DFT results

| Compound | Symmetry | experiment | Method | Result |
|---|---|---|---|---|
| NiPd3Se8 | #12 | - | r2SCAN+rVV10 | nearest-neighbour bond length d(Ni–Se) 2.41 angstrom; nearest-neighbour bond length d(Pd–Se) 2.51 angstrom |
| C13H14F3NO3 | #4 | - | r2SCAN+rVV10 | calculated electronic band gap 3.97 eV |
| LaAuCd | #189 | - | r²SCAN | L* value 81; a* (CIELAB colour) 1; colour coordinate b* 9; metric chroma C*ab 9 |
| K2MnSb2Se6 | C2/m | - | r2SCAN+rVV10 | magnitude of the spin contribution to the manganese magnetic moment in the presence of SOC 3.80 μ_B; total spin magnetic moment with spin-orbit coupling 3.61 μB per formula unit |
| Li4CrOsO6 | #5 | - | r2SCAN+U | mean atoms-in-molecules (AIM) charge on Li 0.90 e; mean atoms-in-molecules (AIM) charge on Cr 1.84 e; mean atoms-in-molecules (AIM) charge on Os 2.24 e; mean atoms-in-molecules (AIM) charge on O -1.28 e |
| K3Y2ScS6 | C2/m | - | HSE06 | calculated electronic band gap 3.11 eV |
| LaBr3 | Cmcm | - | r2SCAN+rVV10 | electron effective mass me* along the b direction 1.1 m₀; c-axis electron effective mass 2.1 m₀; electron effective mass me* along the a direction 2.5 m₀ |
| EuGd2O4 | #227 | EuGd2O4 (Pnma): saturation moment per atom 3 μB (powder, in a saturating field, DC magnetization down to 2 K) | r²SCAN | net magnetization 0.00 μB per atom |